First-principles data

1. LaIn3 in Pm-3m: r2SCAN DOS near EF (about ±0.2 eV) 0.499 states/eV per atom
2. TaWCN in R3m: SevenNet-0 (machine-learned potential) ΔHf -0.4 eV/atom
3. B2 ZrRu, 10 GPa: revPBE DOS near EF (about ±0.2 eV) 0.297 states/eV per atom, average band velocity magnitude at EF 6.365 10⁵ m/s
4. InGaPAs in R3m, No. 160: PBE V/N 25 Å³/atom
5. Pb3GeO4 in Cm, No. 8: PBE (remark: doubtful: it includes the strain energy of another functional's geometry) ΔHf -1.0 eV/atom
6. Nb4FeS8 in F-43m, No. 216: PET-OMat-S (machine-learned potential) aggregate compressional wave velocity VP 4.740 km/s, transverse wave speed cT in a polycrystalline solid 1.865 km/s, Debye temperature from elastic wave velocities 233.4 K
7. W3TaSe4Te4 in Pmm2: r2SCAN (remark: doubtful: it includes the strain energy of another functional's geometry) ΔHf -0.4 eV/atom
8. rutile TiO2 in P42/mnm, No. 136, +3% strain applied along the [001] axis: PBEsol (remark: without LO-TO splitting) highest phonon wavenumber at q = 0 (without LO–TO splitting) 790 cm-1; vs lab value: unstrained TiO2 (rutile, P42/mnm): highest zone-centre phonon = 826 cm⁻¹ (Raman)
9. BaIn2 in P4/nmm, No. 129: PBEsol (remark: doubtful) GH 18.13 GPa, VRH Young's modulus 44.64 GPa, stiffness matrix element C11 51.43 GPa, stiffness matrix element C12 8.73 GPa, stiffness matrix element C13 19.11 GPa, stiffness matrix element C33 54.49 GPa
10. HfZr2O6 in P-3m1: PBE V/N 11 Å³/atom
11. Au2BiScO4 in P-3m1, No. 164, ε_biax = -0.75% in the (0001) plane: PBEsol strain energy per atom 0.733 meV per atom, average of the two in-plane principal stresses (tension taken as positive) -0.886 GPa
12. hexagonal MoP: PW91 DOS near EF (about ±0.2 eV) 0.406 states/eV per atom, average band velocity magnitude at EF 6.011 10⁵ m/s
13. SnBi in I-4m2, No. 119, ε_biax = +2.4% in the (100) plane: PBEsol (remark: without LO-TO splitting) highest phonon wavenumber at q = 0 (without LO–TO splitting) 92 cm-1
14. RuCoNi3Al5 in Amm2, No. 38: PBE a 2.974 Å, b-axis length 4.075 Å, c-axis lattice parameter 20.38 Å, ρ_calc 6.332 g/cc, average distance from each atom to its closest neighbor 2.499 Å, smallest first-neighbour distance of nickel 2.493 Å
15. rock-salt ScS in Fm-3m, -1% biaxial strain in the (001) plane: PBEsol DOS near EF (about ±0.2 eV) 0.495 states/eV per atom, average band velocity magnitude at EF 7.600 10⁵ m/s, strain energy per atom 3.289 meV per atom, average of the two in-plane principal stresses (tension taken as positive) -3.049 GPa
16. V3GeSe8, two-dimensional crystal: LDA largest on-site spin moment 0.003 Bohr magnetons
17. Bi2O2Se in I4/mmm, -0.75% uniaxial strain along [001]: PET-OMat-S (machine-learned potential) (remark: without LO-TO splitting) highest phonon wavenumber at q = 0 (without LO–TO splitting) 417 cm-1
18. Hg2SSe in P3m1, No. 156, ε_biax = +2.4% in the (0001) plane: Stillinger-Weber (force field) strain energy per atom 9.285 meV per atom, average of the two in-plane principal stresses (tension taken as positive) 2.273 GPa
19. TiSeTe, two-dimensional crystal: LDA average distance from each atom to its closest neighbor 2.593 Å, thickness excluding van der Waals radii 3.376 Å, a 3.504 Å, mean bond length between the Ti site and its 6 nearest neighbours 2.641 Å
20. TaNbW2S8 in Cmmm, No. 65: LDA DOS near EF (about ±0.4 eV) 0.442 states/eV per atom
21. Mo3ReS8 in P-6m2, No. 187: PBE+D3(BJ) V/N 17 Å³/atom
22. Cs2AuTlI6 in P4/mmm, No. 123: PBE DOS near EF (about ±0.2 eV) 0.333 states/eV per atom
23. SnCdZn4O6 in R3, No. 146: PW91 directional harmonic mean hole mass ⟨1/mh*⟩⁻¹ 0.670 m₀
24. Ni2PdIn3 in Cmmm, +2% biaxial strain in the (001) plane: r2SCAN DOS near EF (about ±0.2 eV) 0.507 states/eV per atom, strain energy per atom 10.37 meV per atom, average of the two in-plane principal stresses (tension taken as positive) 4.249 GPa
25. WRu3 in R-3m, No. 166: PBEsol ΔHf 0.4 eV/atom
26. RuNiSi2 in P4/mmm, No. 123: AM05 DOS near EF (about ±0.2 eV) 0.338 states/eV per atom
27. SnGeO2 in I4mm, No. 107: rev-vdW-DF2 ΔHf -1.3 eV/atom
28. Sn3Ge5 in P3m1, No. 156, +2.25% [11-20] uniaxial strain, lateral dimensions fixed: PBEsol calculated energy gap 0.0 eV
29. Cd5S3Se2 in Cm, No. 8: PBE directional harmonic mean hole mass ⟨1/mh*⟩⁻¹ 0.233 m₀
30. wurtzite MgTe in P63mc, No. 186, starting prototype: wurtzite: PBEsol static relative permittivity 8; vs lab value: static permittivity = 6.1 (β, wurtzite)
31. Cd2In3AlO8 in R-3m, No. 166: HSE06@PBE calculated minimum vertical band gap 2.656 eV
32. BaSrZr2O6 in Fm-3m, No. 225: HSEsol calculated energy gap 4.7 eV